compound, space group, measured, functional, result
Co3TaZn2, P4/mmm, -, PET-OMat-S (machine-learned potential), shear modulus (VRH average) 61.17 GPa; E_Hill 163.4 GPa; elastic modulus C11 211.5 GPa; elastic modulus C12 176.3 GPa; elastic modulus C13 116.9 GPa; elastic modulus C33 247.6 GPa
COTi2, R3m, -, r2SCAN meta-GGA, enthalpy of formation -1.94 eV per atom
CuHf2P3, P-4m2, -, HSE06 hybrid DFT, bulk elastic modulus 136 GPa
NbRh, P4/mmm, volume = 15.38 Å³/atom (diffraction), r2SCAN meta-GGA, cell volume per atom 15.6 Å3/atom